DFT results

formula & space group & case & theory & remark & volume [Å³ per atom] & measured \\
\hline
CoNiZr$_2$ & P2$_1$/m & -0.5% (001) biaxial strain & EAM (force field) & doubtful: it relaxed to a cell whose proportions differ from the given one's by over 8% & 16 & - \\
nickel niobate & C2/m & - & HSE06 & - & 12 & NiNb2O6 (Pbcn): volume 11.09 Å³/atom (diffraction) \\
InPt$_2$Ti & P4/mmm & - & HSE06 & - & 17 & - \\
AgAuInPt & P4$_2$/mmc & - & WC & - & 17 & - \\
MgRuGa & Pmmm & - & SOGGA & - & 18 & - \\
CuGaSnZr & P$\bar{1}$ & - & r2SCAN & - & 18 & - \\
In4SbBi3 & P-43m & - & rSCAN & - & 38 & - \\
La$_2$MgSr & Fm$\bar{3}$m & - & PBEsol & - & 35 & - \\
MgAuGa & F-43m & - & optB88-vdW & - & 20 & MgAuGa (P-62m): volume 17.62 Å³/atom (296 K, diffraction) \\
Ag$_2$Cu$_2$LaMg & P$\bar{3}$m1 & - & PET-MAD-S 1.6 (machine-learned potential) & - & 20 & - \\
Al$_3$MgZn$_2$ & P2/m & - & PET-OMAD-S (machine-learned potential) & - & 16 & - \\
Ga$_4$N$_2$PSb & P$\bar{4}$m2 & - & HSE06 & - & 17 & - \\
CHf$_3$N$_3$Ta & Immm & - & r2SCAN & - & 12 & - \\
ScSeCl & Pmmn & - & LDA & - & 23 & - \\
Cl$_6$MgZn$_2$ & C2/m & - & rVV10 & - & 22 & - \\
Pd7In & I4/mmm & +1% uniaxial strain along [100] & PET-MAD-S 1.6 (machine-learned potential) & - & 15 & - \\
RbCs2K2F5 & C2/m & - & r2SCAN & - & 23 & - \\
BaO$_6$PtW & P312 & - & PBEsol & - & 15 & - \\
ordered In$_{0.5}$Ga$_{0.25}$Al$_{0.25}$Sb & P$\bar{4}$m2 & - & PET-OMAD-S (machine-learned potential) & - & 32 & - \\
AlKTe$_2$ & C2 & - & vdW-DF3-opt1 & - & 40 & - \\
Al$_6$AsP$_5$ & C222 & at p = 1 GPa & PBEsol & - & 21 & - \\
ordered Rb$_{0.5}$Li$_{0.5}$GaS$_2$ & I$\bar{4}$ & +1% (100) biaxial strain & PET-OMAD-S (machine-learned potential) & - & 24 & - \\
zirconium ditelluride & R$\bar{3}$m & at p = 4.5 GPa & SCAN+rVV10 & - & 28 & - \\
PtMn & P4/mmm & -1.6% uniaxial strain along [001] & MACE-MPA-0 (machine-learned potential) & - & 15 & unstrained PtMn (P4/mmm): volume 14.66 Å³/atom (diffraction) \\
TiZr3SSe7 & P3m1 & +0.5% biaxial strain in the (0001) plane & r²SCAN+D3(BJ) & - & 24 & - \\
Ba2CdSb2 & Cmc21 & - & r2SCAN & - & 39 & - \\
B$_2$CaSe$_4$ & Cccm & - & HISS+SOC & - & 21 & - \\
AlGeNi & F$\bar{4}$3m & under uniaxial strain of +0.8% in the [110] direction & SevenNet-l3i5 (machine-learned potential) & - & 15 & - \\
Mg$_3$Pb$_3$Se$_5$Te & P3m1 & - & MACE-MPA-0 (machine-learned potential) & - & 34 & - \\
ordered AgInTe$_{0.5}$Se$_{1.5}$ & C2 & - & HISS & - & 29 & - \\
Be$_2$CdSe$_2$Te & Cmc2$_1$ & - & PBEsol & - & 22 & - \\
F$_6$NiRh & R$\bar{3}$ & -1.2% (0001) biaxial strain & PBEsol & - & 12 & - \\